PBE0@PBE predicts that Mg substituting for Cd in Zn3CdSe4 (P-43m) (1 in 4) has a calculated widest gap near the Fermi level of 2.647 eV and a calculated gap between filled and empty levels of 2.647 eV. Experimentally, Zn3CdSe4 (alloy, F-43m) has a band gap of 2.46 eV (film, 15 K, photoluminescence).
PBE gives a neutral La-on-Ir antisite in IIr2La2 (P6_3/mmc) (30-atom cell) a mean outward shift of the defect site's first shell of neighbours of -0.167 Å and a largest shift of a host atom of 0.632 Å.
PBE gives the AsPTa(0 0 1) surface (P2/m) (20.0 Å film) a mean distance to the nearest neighbour of 2.515 Å, a distance between the film's outermost nuclei of 18.28 Å and a shortest distance between two atoms of 2.249 Å.
SCAN predicts that ordered CdS0.5Se0.5 (R3m) has a calculated widest gap near the Fermi level of 0.983 eV and a calculated gap between filled and empty levels of 0.983 eV.
PBEsol gives the rock-salt hafnium(IV) carbide(0 0 1) surface (6.9 Å film) a surface energy of 2.0 J/m². In the lab, HfC (phase not stated) shows a mean surface energy of 1.825 J/m² (1773 K, multiphase equilibrium).
r²SCAN predicts that Ir3TeSe5 (Cm) has a density of 9.911 g/cm³, a mean distance to the nearest neighbour of 2.499 Å, a lattice constant a of 18.84 Å, a lattice constant b of 3.809 Å, a lattice constant c of 5.134 Å and a β of the conventional cell of 91.39 °.
r²SCAN gives the common salt(1 1 0) surface (4.0 Å film) an electron affinity of 1.6 eV. Experiment gives NaCl (Fm-3m) an electron affinity of 0.5 eV (single crystal, from Ag vacuum threshold minus Ag contact barrier, internal photoemission threshold).
PBEsol predicts that the (110) surface of Nb2CN (P4/mmm) (4.4 Å film) has a work function of 3.3 eV.
LDA predicts that a sheet of Sn3GeS4Se4 (P3m1) (1 layer) has a hole mass (harmonic mean over directions) of 0.948 m_e.
PET-OMat-S (machine-learned potential) gives a neutral Ga-site vacancy (site 2 of 3) in AlGa3In2N6 (Pm) (24-atom cell, from the pure elements) a defect formation energy of 6.5 eV.
PBE gives Ta6C2N (P312) a bulk modulus of 275 GPa.
PBE gives the As2BeGe(11-20) surface (R3m) (3.9 Å film) a mean distance to the nearest neighbour of 2.268 Å, a distance between the film's outermost nuclei of 2.401 Å and a shortest distance between two atoms of 2.202 Å.